Computed values

In the lab, Ag2O (Pn-3m) shows a highest zone-centre phonon of 540 cm⁻¹ (powder, 300 K, far-infrared absorption). According to MACE-MPA-0+D3(BJ) (machine-learned potential), cubic silver(I) oxide (remark: without LO-TO splitting) has a highest phonon wavenumber at q = 0 (without LO–TO splitting) of 518 cm^-1.
Experimentally, Li2H2SeO5 (P21) has a = 5.58, b = 5.028, c = 8.452 Å (diffraction, on the paper's own axes). Experimentally, unstrained Li2H2SeO5 (P21) has a density of 2.56 g/cm³ (298 K). At the PBEsol level, Li2H2SeO5 (P21) (-2.4% uniaxial strain along [001]) shows a lattice parameter along the a axis of 5.659 angstrom, a unit-cell parameter b of 4.964 angstrom, a lattice constant c of 8.246 angstrom, a density of 2.612 g/cc, a nearest-neighbor distance averaged over all atoms of 1.513 angstrom and a minimum first-shell coordination distance d_min of H of 0.992 angstrom.
In the lab, ZnSe (F-43m) shows a volume of 22.55 Å³/atom (diffraction). According to PBEsol, zinc selenide (No. 194) has an average volume per atom of 18.8 Å3/atom.
At the SevenNet-l3i5+D3(BJ) (machine-learned potential) level, SrSbSe2F (P4/nmm) (+1.2% biaxial strain in the (001) plane) shows an energy relative to the unstrained structure of 2.401 meV atom⁻¹ and a mean in-plane stress σ_∥ (positive = tensile) of 1.328 GPa.
According to PBEsol, a freestanding sheet of zirconium disulfide (keeping the TaS2 lattice) has an electron work function of 5.78 eV.
At the PBE+D3(BJ) level, SrCdAsCl (Pmm2) shows an enthalpy of formation of -1.12 eV atom⁻¹.
At the PET-OMat-S (machine-learned potential) level, Ni2CoPtB2 (No. 42) shows an enthalpy of formation of -0.18 eV atom⁻¹.
Experiment gives In0.75Ga0.25P (P63mc) a band gap of 1.6 eV (nanostructure, 10 K, photoluminescence assigned to band-to-band emission). According to RPBE, ordered In0.75Ga0.25P (No. 160) (uniaxial strain ∥ [0001]: +2%) has a computed smallest direct gap of 0.284 eV.
According to PBE, aluminum niobate (No. 65) (+2% biaxial strain in (001), no Poisson relaxation) (remark: without LO-TO splitting) has a highest phonon wavenumber at q = 0 (without LO–TO splitting) of 750 cm^-1.
At the rigid-ion Morse (force field) level, BaSrZrSnO6 (Pmmm) (remark: without LO-TO splitting) shows a highest phonon wavenumber at q = 0 (without LO–TO splitting) of 877 cm^-1.
At the mBJ level, AlYN2 (No. 59) shows a computed energy band gap of 1.89 eV.
At the HSE06 level, GaAlPSb (Pmm2) (remark: doubtful: the step to a band edge, which was taken from another method's bands, may not hold here) shows a computed energy band gap of 1.00 eV.
According to r2SCAN, InGaAl2N4 (P3m1) (-1% biaxial strain in the (0001) plane) has a computed smallest direct gap of 1.491 eV.
As measured, PbFI (P4/nmm) has a volume of 26.33 Å³/atom (293 K, diffraction). According to r2SCAN, PbFCl-type PbFI (remark: doubtful) has an average volume per atom of 27.6 Å3/atom.
At the rev-vdW-DF2 level, ordered GeS0.5Se0.25Te0.25 (No. 6) ((001)-plane biaxial strain: +2%) shows an energy relative to the unstrained structure of 4.703 meV atom⁻¹ and a mean in-plane stress σ_∥ (positive = tensile) of 1.577 GPa.
According to r2SCAN, TlBi2 (P6/mmm) has a lowest zone-centre optic mode frequency (negative when imaginary) of 32.36 cm^-1.
At the r2SCAN+rVV10 level, RuTiCa2O6 (No. 123) (remark: doubtful) shows a near-E_F spin polarization of -86.17 % and a maximum local spin moment of 1.447 Bohr magnetons.
In the lab, SnSe (orthorhombic layered (GeS type), Pnma) shows a band gap of 0.8 eV (single crystal, 300 K, optical reflectance). According to PBE, β-tin monoselenide has a computed energy band gap of 0.20 eV.
According to PBE, ordered Hg0.25Zn0.75Se0.5Te0.5 (No. 156) (remark: without LO-TO splitting) has a highest phonon wavenumber at q = 0 (without LO–TO splitting) of 205 cm^-1.
At the PET-OMAD-S (machine-learned potential) level, ordered Ta0.5Nb0.5N (No. 187) shows a stiffness matrix element C44 of 201.5 GPa, a ν_H of 0.253, a longitudinal wave speed c_L in a polycrystal of 6.743 km s⁻¹, a transverse acoustic velocity v_T in polycrystalline form of 3.876 km s⁻¹ and an elastic Debye temperature θ_D of 586.3 K.
According to r2SCAN+rVV10, ordered In0.5Sc0.25Al0.25N (No. 8) has a CBM effective mass of 0.21 m0.
At the HSE06@PBE level, PtHfS2Se2 (No. 10) shows a computed energy band gap of 0.93 eV.
In the lab, CdTe (P63mc) shows a = 4.57, c = 7.47 Å (hexagonal) and a density of 5.9 g/cm³ (wurtzite, 300 K). According to PBEsol, wurtzite cadmium telluride has a lattice parameter along the a axis of 4.585 angstrom, a lattice constant c of 7.519 angstrom, a density of 5.822 g/cc and a nearest-neighbor distance averaged over all atoms of 2.811 angstrom.
According to PBEsol, lithium disulfide (No. 194) (remark: doubtful) has a mean electronic dielectric constant ε_∞ of 5.880 and an orientationally averaged refractive index in the long-wavelength limit of 2.425.
At the r2SCAN level, ordered Sc0.25In0.75N (No. 8) shows a density of 6.024 g/cc, a nearest-neighbor distance averaged over all atoms of 2.135 angstrom, a lattice parameter along the a axis of 23.41 angstrom, a unit-cell parameter b of 3.548 angstrom, a lattice constant c of 6.127 angstrom and a β angle of the conventional unit cell of 105.1 deg.
As measured, unstrained SiO2 (P42/mnm) has an optical gap of 8.75 eV (single crystal, 290 K, optical absorption threshold). According to r2SCAN, silica (No. 46) ((001)-plane biaxial strain: +1.5%) has a computed smallest direct gap of 6.544 eV.
According to PBEsol, Gd2SiMoO8 (No. 82) ((001)-plane biaxial strain: -1.5%) has a lattice parameter along the a axis of 4.989 angstrom, a lattice constant c of 11.21 angstrom, a density of 6.742 g/cc, a nearest-neighbor distance averaged over all atoms of 1.820 angstrom, a minimum first-shell coordination distance d_min of O of 1.666 angstrom and a first-shell O bond distance (max.) of 1.775 angstrom.
As measured, HfO2 (Fm-3m) has a volume of 11.15 Å³/atom (diffraction). According to PBE, cubic hafnia (No. 225) has an average volume per atom of 10.9 Å3/atom.
At the PBE level, ordered NiGe0.25Si0.75 (No. 6) (under 16 GPa pressure) shows a lattice parameter along the a axis of 5.116 angstrom, a unit-cell parameter b of 3.299 angstrom, a lattice constant c of 5.492 angstrom, a density of 7.017 g/cc, a nearest-neighbor distance averaged over all atoms of 2.257 angstrom and a minimum first-shell coordination distance d_min of Si of 2.239 angstrom.
When CrTe1.6 (alloy, C2/m) at ambient pressure is measured, the saturation moment per atom is 0.9231 μB (saturation magnetization). At the LDA level, Cr5Te8 (No. 164) (under 0.5 GPa pressure) shows a net magnetic moment μ of 1.06 μB/atom.
According to PBEsol, AlCuRuNi (No. 216) has a net magnetic moment μ of 0.24 μB/atom.
At the PBE level, SiGe5N8 (Pm) (+3% biaxial strain in the (001) plane, other dimensions held) shows a computed smallest direct gap of 1.530 eV.